First-principles data

diamond (carbon) by r²SCAN+rVV10 => shear modulus (VRH average) 549.9 GPa, Hill Young's modulus E_H 1176 GPa, stiffness matrix element C11 1113 GPa, stiffness matrix element C12 125.6 GPa, stiffness matrix element C44 590.9 GPa [measured: shear modulus = 532.6 GPa (diamond, single crystal, GHz-ultrasonic interferometry), Young's modulus = 1200 GPa (diamond, natural diamond), C11 = 1076.4 GPa (cubic, 298 K), C12 = 124 GPa (single crystal, 300 K), C44 = 577.4 GPa (diamond, single crystal, Brillouin scattering)]